Task: estimate the PBEsol+D3(BJ) result for a (11-20) slab of rhombohedral Al2AsSb in R3m (8.5-Å-thick slab) (remark: doubtful: it includes the strain energy of another functional's geometry).
Answer: E_surf 0.87 J/m2

Task: estimate the GGA-PBEsol result for tetragonal As2BaCu2 in I4/mmm.
Answer: average DOS within approximately ±0.2 eV of the Fermi level 0.448 states/eV per atom

Q: What does GGA-PBEsol give for a (100) slab of orthorhombic Al2Ga3PSb4 in Imm2 (8.5-Å-thick slab)?
A: The average nearest-neighbor distance ⟨dNN⟩ is 2.559 Å, the film thickness (nucleus to nucleus) is 7.649 Å and the min. internuclear distance is 2.339 Å.

Task: estimate the r²SCAN result for the (001) surface of WGeSi in Cmcm (7.0 Å film) (remark: doubtful: it includes the strain energy of another functional's geometry).
Answer: E_surf 2.05 J/m2

Task: estimate the GGA-PBEsol result for a (100) slab of orthorhombic Mo2W5 in Fmmm (7.9-Å-thick slab).
Answer: E_surf 4.11 J/m2

Q: What does r2SCAN+D3(BJ) give for a 2D slab of monoclinic AlB3N2P2 in Cm (2-layer-thick film) (remark: doubtful)?
A: The CBM depth below vacuum is 3.63 eV.

When AlP (F-43m) is measured, the band gap is 2.45 eV (300 K, indirect absorption edge).
Task: estimate the HSE06@PBE result for wurtzite aluminum phosphide.
Answer: calculated bandgap energy 2.69 eV

Q: What does PBE+D3(BJ) give for a neutral Sn vacancy in PbSnO3 in Cmcm (30-atom cell, from the pure elements)?
A: The energy of formation is 7.60 eV.

Task: estimate the r²SCAN result for triclinic HfO8TiZr2 in P1.
Answer: V/N 11.4 Å³ per atom

Q: What does GGA-PBE give for the (11-20) surface of MoOs in P-6m2 (8.3 Å film)?
A: The vacuum work function is 3.87 eV.

Task: estimate the GGA-PBE result for a (010) slab of monoclinic HfS4Zr in P21/m (5.6-Å-thick slab) (remark: doubtful: it includes the strain energy of another functional's geometry).
Answer: E_surf 0.89 J/m2

Q: What does PBE+D3(BJ) give for a 2D slab of stage-2 lithiated graphite (C12Li) (1-layer slab)?
A: The average DOS within approximately ±0.2 eV of the Fermi level is 0.166 states/eV per atom.